{"compound": "BIBO (B₃BiO₆)", "method": "rVV10", "second-order elastic constant C33 [GPa]": 121, "second-order elastic constant C44 [GPa]": 18.1, "second-order elastic constant C66 [GPa]": 69.3}
{"compound": "cubic Laves phase Ni₂Sc", "method": "optB86b-vdW", "ΔEf [eV/atom]": -0.55, "measured": "formation enthalpy = -129 kJ/mol (powder, direct synthesis calorimetry)"}
{"compound": "Ba(IO₃)₂·H₂O", "space_group": "No. 15", "method": "BLYP", "calculated smallest direct band-gap energy Eg,dir [eV]": 3.75}
{"compound": "BeAl6O10", "space_group": "P21/c", "method": "PBEsol", "mean atomic volume [Å³/atom]": 8.7}
{"compound": "K₂Mn(SO₄)₂·2H₂O", "space_group": "No. 2", "method": "LAK", "calculated band-gap energy [eV]": 4.13}
{"compound": "antifluorite Li₂O", "method": "PET-OMat (a learned potential that was trained on PBE), at its own relaxed structure and not DFT's", "ΔEf [eV/atom]": -1.86, "measured": "formation enthalpy = -590.8 kJ/mol"}
{"compound": "LiAlSi2O6", "space_group": "C2/c", "method": "HSEsol", "lattice parameter a [angstrom]": 9.444, "lattice parameter b [angstrom]": 8.335, "lattice constant c [angstrom]": 5.192, "unit-cell angle β [degrees]": 110.43, "measured": "a = 5.22, b = 8.395, c = 9.099 Å (monoclinic pyroxene (alpha-spodumene), single crystal, 294 K, I2/a setting, single-crystal X-ray diffraction, on the paper's own axes)"}
{"compound": "half-Heusler HfNiSn", "space_group": "No. 216", "method": "PBEsol", "calculated smallest direct band-gap energy Eg,dir [eV]": 1.10}
{"compound": "Mn₃Sn", "space_group": "No. 194", "method": "vdW-DF2", "spin magnetic moment of Mn [μB]": 2.66, "measured": "ordered moment = 2.54 μB (single crystal, for Mn, single-crystal neutron diffraction at 300 K)"}
{"compound": "Lu", "space_group": "No. 194", "method": "r²SCAN0", "spin magnetic moment of Lu [μB]": 0.38}
{"compound": "B₁₂Zr", "space_group": "No. 225", "method": "r²SCAN", "cohesive energy [eV/atom]": 6.38}
{"compound": "As₂CuO₄", "space_group": "No. 135", "method": "HSE06", "calculated band-gap energy [eV]": 3.42}
{"compound": "Cl₄Cs₂Cu", "space_group": "No. 62", "method": "rev-vdW-DF2", "mean atomic volume [Å³/atom]": 32.0, "measured": "volume = 32.88 Å³/atom (diffraction)"}
{"compound": "BiSeI", "space_group": "Pnma", "system": "on the r2SCAN+rVV10 structure", "method": "an optimally tuned hybrid with spin-orbit coupling", "calculated band-gap energy [eV]": 1.65, "measured": "optical gap = 1.28 eV (optical absorption)"}
{"compound": "Ba₈S₁₅Sn₄", "space_group": "No. 29", "method": "revPBE", "ΔEf [eV/atom]": -1.44}
{"compound": "F₅Mo", "space_group": "No. 12", "method": "B3LYP", "remark": "it relaxed far from the starting structure", "calculated band-gap energy [eV]": 2.81}